DFT-PBEsol gives fcc Ir a density of states within about 0.2 eV of the Fermi level of 0.910 states/eV per atom and a mean Fermi velocity of 7.917 10⁵ m/s.
MACE-MPA-0 (machine-learned potential) gives ordered YSc0.5In0.5N2 (space group R3m) a volume of 13.5 Å³ per atom.
DFT-PBEsol predicts that D022 CrNi3 (100) (3.5 Å thick layer) (remark: not the ground state) has a work function of 4.92 eV.
DFT-PBEsol gives In2AlSb2As (010) (space group Imm2) (13.3 Å thick layer) an ionization energy of 4.59 eV.
LAK predicts that the (0001) surface of β-Sn3N4 (space group P63/m) (8.7 Å film) has an ionization energy of 5.92 eV. Measurements on Sn3N4 (Fd-3m) find an ionisation energy of 5.9 eV (film).
r²SCAN+rVV10 predicts that Mo on the W site (Mo_W) in NbWSe4 (space group P-6m2) (1 out of 4) (remark: doubtful: the cells may differ in a second way, such as a distortion that only some of them made, so their differences needn't come from the stated change) has a substitution energy of -0.46 eV.
rev-vdW-DF2 predicts that a two-dimensional (2D) nanosheet of Fe2PCl (space group P4mm) (layer count 1) has a mean distance to the nearest neighbour of 2.328 Å, a height between the outermost atoms of 3.256 Å and a lattice constant a of 3.422 Å.
PET-OMAD-S+D3(BJ) (machine-learned potential) predicts that a neutral Sb-on-As antisite (Sb_As) in ordered InAs0.8Sb0.2 (space group I-4) (30-atom supercell, elemental reference states) has a formation energy of 0.35 eV.